cubic barium stannate [Pm-3m, cubic], +2.4% biaxial strain in the (110) plane
functional: PET-OMAD-S (machine-learned potential)
remark: without LO-TO splitting
ω_max(Γ): 588 1/cm
measured: BaSnO3 (cubic perovskite, Pm-3m): highest zone-centre phonon = 723 cm⁻¹ (single crystal, LO3 mode, flux-grown, far-IR spectroscopy)

CoFe [P-6m2, hexagonal], on the lattice of FePd
functional: revTPSS
density of electronic states g(E) within roughly 0.2 eV on either side of the Fermi level: 1.963 states/eV per atom
average band velocity magnitude at E_F: 1.800 10⁵ m/s
degree of spin polarisation around E_F: -83.51 %
largest single-site spin moment (m_max): 2.886 μ_B
measured: unstrained CoFe (Pm-3m): ordered moment = 2.9 μB (for Fe)

magnesium aluminate (MgAl2O4) [I4/mmm, tetragonal]
functional: GGA-PBEsol
density: 3.414 g/cc
nearest-neighbor distance averaged over all atoms: 1.760 angstrom
cell length a: 3.707 angstrom
unit-cell parameter c: 10.07 angstrom
average first-shell bond length around the Al site: 1.690 angstrom
measured: MgAl2O4 (spinel, Fd-3m): density = 3.6 g/cm³ (296 K)

tetragonal perovskite lead titanate, -2.25% uniaxial strain along [001]
functional: GW (G0W0 from PBE)
computed E_g^dir: 4.509 eV

Hg2Te3Zn [C2, monoclinic]
functional: DFT-LDA
computed band gap: 0.41 eV

Mn2SSe [P3m1, trigonal], -0.8% biaxial strain in the (10-10) plane
functional: GGA-PBEsol
remark: not the ground state
volume: 22.8 Å3/atom

indium monosulfide (InS), sheet, -0.5% biaxial strain in its plane
functional: GGA-PBE
hole effective mass m_h* harmonically averaged over directions: 0.583 m_0

Si5Sn [I-4m2, tetragonal], -3.6% uniaxial strain along [100]
functional: GGA-PBEsol
computed band gap: 0.00 eV

O6Sc2TiY [R32, rhombohedral], at 5 GPa
functional: GGA-PBE
net spin moment: 0.10 Bohr magnetons per atom

Gd2Ni12P7 [P-6, hexagonal]
functional: PBE+U
E_form: -0.76 eV/atom

Sb8Se9Te3 [Pm, monoclinic]
functional: optB88-vdW
electron band mass: 0.15 m_0

GaIn2O6Sc [R3, rhombohedral], -0.8% uniaxial strain along [11-20]
functional: GGA-PBE
strain energy: 0.521 meV atom⁻¹
uniaxial stress (+ tensile, − compressive): -1.585 GPa

Ba4KOSb3 [I4/mcm, tetragonal]
functional: revPBE+D3(BJ)
remark: doubtful: it includes the strain energy of another functional's geometry
E_form: -1.34 eV/atom

ClMn2P [Cm, monoclinic], +1.2% biaxial strain in the (001) plane
functional: GGA-PBEsol
cell length a: 5.166 angstrom
b-axis lattice constant: 2.993 angstrom
unit-cell parameter c: 7.613 angstrom
density: 4.975 g/cc
nearest-neighbor distance averaged over all atoms: 2.243 angstrom
shortest P nearest-neighbour distance: 2.197 angstrom

Pb2HfTiO6 [R3m]
functional: GGA-PBE
density: 8.973 g/cc
nearest-neighbor distance averaged over all atoms: 2.073 angstrom
cell length a: 5.750 angstrom
unit-cell parameter c: 14.28 angstrom
shortest interatomic distance involving Pb: 2.487 angstrom

HfS4V, sheet, +1.6% uniaxial strain in its plane, at right angles to a shortest lattice vector, other dimensions held
functional: GGA-PBE
net spin moment: 0.17 Bohr magnetons per atom

2H-tungsten diselenide [P63/mmc, hexagonal], at 2 GPa
functional: GFN1-xTB (tight binding)
volume: 18.2 Å3/atom
measured: WSe2 (P63/mmc) at ambient pressure: volume = 20.26 Å³/atom (diffraction)

GaInO6Y2 [P-6m2, hexagonal], +1% uniaxial strain along [11-20]
functional: MACE-MPA-0 (machine-learned potential)
strain energy: 0.584 meV atom⁻¹
uniaxial stress (+ tensile, − compressive): 1.361 GPa

CoS6Sr2W [Fm-3m, cubic], at 8 GPa
functional: DFT-LDA
largest single-site spin moment (m_max): 0.548 μ_B

Li8HfO6 [R-3], +1.6% biaxial strain in the (0001) plane
functional: AM05
remark: doubtful: it includes the strain energy of another functional's geometry
strain energy: 1.528 meV atom⁻¹

Cd2SSe [P3m1], +1% biaxial strain in the (0001) plane
functional: PBE+D4
volume: 27.4 Å3/atom

ClPW, sheet
functional: GGA-PBEsol
remark: without LO-TO splitting
ω_max(Γ): 404 1/cm

tellurium (Te) [P3121, trigonal]
functional: RPBE
computed E_g^dir: 0.433 eV
measured: band gap = 0.33 eV (298 K)

GeN8Si2Sn3 [Pm, monoclinic]
functional: SevenNet-0 (machine-learned potential)
Voigt–Reuss–Hill shear modulus: 44.16 GPa
E_VRH: 117.6 GPa
Poisson's ratio (Voigt–Reuss–Hill average): 0.332
Vickers hardness H_V from an empirical formula: 6.668 GPa
polycrystalline longitudinal elastic wave velocity v_l: 5.900 km/s
transverse sound velocity v_t of the polycrystalline aggregate: 2.961 km/s